{"formula": "F5 Li1 Te1", "sg": "P4/n, no. 85", "xc": "r2SCAN+D4", "calculated band gap [eV]": 5.9}
{"formula": "In1 Ir2 Th2", "sg": "P4/mbm, no. 127", "xc": "r²SCAN", "calculated band gap [eV]": 0.0}
{"formula": "H1 Hg2 O5 Re1", "sg": "P-1, no. 2", "xc": "HSE", "calculated band gap [eV]": 3.5}
{"formula": "scheelite-type SrZnF4", "xc": "HSEsol", "calculated band gap [eV]": 7.5}
{"formula": "Hf1 S1 Te1", "sg": "P3m1, no. 156", "xc": "HSE", "calculated band gap [eV]": 0.3}
{"formula": "Li4TlY3O8", "sg": "P-4m2", "xc": "DD-r2SCANH with spin-orbit coupling", "calculated band gap [eV]": 3.0}
{"formula": "Cu2 Ir3 Mn1 Pt2", "sg": "P4mm, no. 99", "xc": "r²SCAN", "calculated band gap [eV]": 0.0}
{"formula": "Bi2 Hf3 Lu2 S12", "sg": "C2/m, no. 12", "xc": "HSE", "calculated band gap [eV]": 1.9}
{"formula": "Ba2 Cs1 Np1 O6", "sg": "P2_1, no. 4", "xc": "HSE", "calculated band gap [eV]": 3.1}
{"formula": "Al1 Ir2 Mn2", "sg": "I4/mmm, no. 139", "xc": "r²SCAN", "calculated band gap [eV]": 0.0}
{"formula": "Cl4 Cs1 Hg1 Li1", "sg": "I222, no. 23", "xc": "HSEsol", "calculated band gap [eV]": 4.5}
{"formula": "rhombohedral Ba2BiSbO6", "xc": "r2SCANh", "calculated band gap [eV]": 3.0}
{"formula": "ZrGeTe3", "sg": "Pnma", "xc": "HSE", "calculated band gap [eV]": 0.4}
{"formula": "Al1 H5 K2 Na1", "sg": "C2, no. 5", "xc": "GW (G0W0 from r2SCAN)", "calculated band gap [eV]": 1.3}
{"formula": "As2 Cd2 Te5", "sg": "C2, no. 5", "xc": "HSE", "calculated band gap [eV]": 1.5}
{"formula": "O4 Tl2 W1", "sg": "I4/mmm, no. 139", "xc": "HSE", "calculated band gap [eV]": 1.1}
{"formula": "Na4 P2 S7", "sg": "Fmm2, no. 42", "xc": "HSE", "calculated band gap [eV]": 3.3}
{"formula": "ordered ScSI0.5Cl0.5", "sg": "Pmm2, no. 25", "xc": "HSE", "calculated band gap [eV]": 2.6}
{"formula": "Ba1 Mg5 Sb4", "sg": "I-4m2, no. 119", "xc": "r2SCAN+rVV10", "calculated band gap [eV]": 1.0}
{"formula": "Br2 I3 Ta1", "sg": "P-1, no. 2", "xc": "HSE", "calculated band gap [eV]": 2.2}
{"formula": "RbMn2NTe", "sg": "I4mm", "xc": "r²SCAN", "calculated band gap [eV]": 0.6}
{"formula": "KLiCd3O4", "sg": "Cm", "xc": "HSE", "calculated band gap [eV]": 2.0}
{"formula": "Rb2PdI5", "sg": "C2/m", "xc": "HSE", "calculated band gap [eV]": 0.7}
{"formula": "Bi6 Ca3 Cl8 Te2", "sg": "R-3m, no. 166", "xc": "HSE", "calculated band gap [eV]": 1.8}
{"formula": "Bi1 Cd1 I1 O2", "sg": "Cmcm, no. 63", "lab value": "Bi1 Cd1 I1 O2 (alloy, I4/mmm): band gap = 2.52 eV (nanostructure, optical absorption edge)", "xc": "HSE", "calculated band gap [eV]": 2.4}
{"formula": "GdNiSn", "sg": "Pnma", "xc": "r²SCAN", "calculated band gap [eV]": 0.0}
{"formula": "Cu1 Li3 O2", "sg": "Ibam, no. 72", "xc": "r2SCANh", "calculated band gap [eV]": 2.9}
{"formula": "Bi1 Cu1 Ra1 S3", "sg": "P4/nmm, no. 129", "xc": "HSE", "calculated band gap [eV]": 0.1}
{"formula": "Ca3Fe2Ge3O12", "sg": "Ia-3d", "xc": "r2SCAN+U", "calculated band gap [eV]": 2.8}
{"formula": "Al2 As2 Se1 Sn1", "sg": "R3m, no. 160", "xc": "HSE", "calculated band gap [eV]": 0.6}
{"formula": "Rh3 Sr2", "sg": "Cmce, no. 64", "xc": "GGA-PBEsol", "calculated band gap [eV]": 0.0}
{"formula": "CsBrF6", "sg": "P63mc", "xc": "GGA-PBE", "calculated band gap [eV]": 4.2}